Simulation summary

[DFT (PBEsol)] TaCl3 (C2/m): E_f = -1.27 eV/atom [experiment: TaCl3 (phase not stated): formation enthalpy = -581.6 kJ/mol, or -1.507 eV/atom (298 K)]
[r2SCANh] YAg2 (I4/mmm): E_f = -0.32 eV/atom [experiment: formation enthalpy = -79.8 kJ/mol (high-temperature direct synthesis calorimetry)]
[DFT (r2SCAN)] CdGdCsSe₃ (Cmcm): E_f = -1.60 eV/atom
[hybrid DFT (HSE06)] demicheleite-(I) (BiSI) (remark: it relaxed far from the starting structure): E_f = -0.44 eV/atom [experiment: formation enthalpy = -116.3 kJ/mol, or -0.4018 eV/atom (powder, 298 K, decomposition pressure measurements)]
[HSE06+D3] smithsonite (ZnCO₃): E_f = -1.53 eV/atom [experiment: formation enthalpy = -812.78 kJ/mol, or -1.6848 eV/atom (smithsonite, 298 K)]
[r2SCAN+D4] millerite (NiS) (R3m): E_f = -0.48 eV/atom [experiment: formation enthalpy = -82 kJ/mol (millerite, 298.15 K)]
[MS2] Zn₂CaN₂ (P3̄m1): E_f = -0.39 eV/atom
[DFT (PBE)] Au₂Tm (I4/mmm): E_f = -0.90 eV/atom